compound & symmetry & system & experiment & theory & remark & volume [Å3/atom] \\
\hline
Cd2MgTe3 & I-4m2 & - & - & PBEsol & - & 34.0 \\
Zn3PSb & Pmm2, No. 25 & under biaxial strain of -1.2% in the (001) plane & - & PBEsol & - & 20.3 \\
Mn2STe & R3m & - & - & PBE & - & 26.5 \\
KSn4P3O12 & R3c, No. 161 & under biaxial strain of +1.2% in the (0001) plane & unstrained KSn4P3O12 (R3c): volume = 16.74 Å³/atom (293 K, diffraction) & PBE & - & 18.9 \\
Mg4H7F & Amm2, No. 38 & -1% uniaxial deformation along [010] & - & PBEsol & - & 10.1 \\
NbW2Mo & P2/m, No. 10 & - & - & PBE & - & 16.5 \\
ordered Hg0.5Zn0.5S & P3m1, No. 156 & - & - & Stillinger-Weber (force field) & - & 22.3 \\
GeF2 & P212121 & -1.5% biaxial strain in the (100) plane & unstrained GeF2 (P212121): volume = 16.73 Å³/atom (diffraction) & LDA & - & 14.1 \\
sellaite (MgF2) & - & - & volume = 10.88 Å³/atom (diffraction) & r2SCAN+D3(BJ) & - & 10.7 \\
Al3V3N8 & R-3m & -3% biaxial strain in the (0001) plane & - & PBE & - & 9.5 \\
FeVN2Cl2 & P-6m2, No. 187 & -1% uniaxial deformation along [1-100] & - & rev-vdW-DF2 & - & 15.2 \\
ScAuH2F2 & R3m, No. 160 & - & - & MACE-MPA-0+D3(BJ) (machine-learned potential) & doubtful: it relaxed to a cell whose proportions differ from the given one's by over 8% & 15.5 \\
Al3BN4 & P3m1 & - & - & LDA & - & 9.1 \\
Zr2PtNiSi4 & Pm & - & - & PBE & - & 15.3 \\
Ca2MgPbGe2 & P-4m2, No. 115 & under biaxial strain of -2.4% in the (110) plane & - & MACE-MPA-0 (machine-learned potential) & - & 27.2 \\
SnGe2Te3 & P4/mmm, No. 123 & at 4 GPa & - & PBE & - & 27.4 \\
PbHgS2 & P3m1, No. 156 & - & - & r2SCAN & - & 30.5 \\
YBaCuFeO5 & P4mm, No. 99 & under biaxial strain of +2.4% in the (001) plane & - & CHGNet 0.3.0 (machine-learned potential) & - & 13.9 \\
HfSnO4 & Cmmm, No. 65 & +1% uniaxial deformation along [100] & - & PET-MAD-S 1.6 (machine-learned potential) & - & 12.4 \\
ordered Hf0.25Zr0.75S2 & I-42m, No. 121 & - & - & PET-OMat-S (machine-learned potential) & - & 21.0 \\
HfZrCN & P4/mmm, No. 123 & at 1.5 GPa & - & PET-MAD-S 1.6 (machine-learned potential) & - & 12.3 \\
zinc blende AlN & - & under biaxial strain of +0.8% in the (110) plane & unstrained AlN (P63mc): volume = 10.43 Å³/atom (diffraction) & PBE+D3 & - & 10.6 \\
HAuO2 & Pnma, No. 62 & at 10 GPa & - & PBE & - & 10.2 \\
AuCdSb & F-43m, No. 216 & - & - & PBEsol & - & 23.4 \\
Mn2Fe2N & Cmmm, No. 65 & - & - & PBEsol & - & 9.8 \\
Fe3Co3Zn2C2 & P4mm, No. 99 & - & - & PBEsol & - & 10.2 \\
willemite-II Si3N4 & I-43d & at 8 GPa & Si3N4 (P63/m) at ambient pressure: volume = 10.39 Å³/atom (200 K, diffraction) & MS2 & - & 9.3 \\
VSnS2Se2 & P3m1, No. 156 & under biaxial strain of -1.6% in the (0001) plane & - & r2SCAN+D3(BJ) & - & 21.5 \\
Pb2ZrSnO6 & P4mm & - & - & r2SCAN & - & 14.2 \\
TaO2F & P4/mmm, No. 123 & - & - & PBEsol & - & 15.1 \\
NiPb3P4 & I-42m, No. 121 & under biaxial strain of -1% in the (100) plane & - & LDA & - & 23.3 \\
SnCd3Se3Te & P4mm, No. 99 & - & - & rev-vdW-DF2 & - & 25.5 \\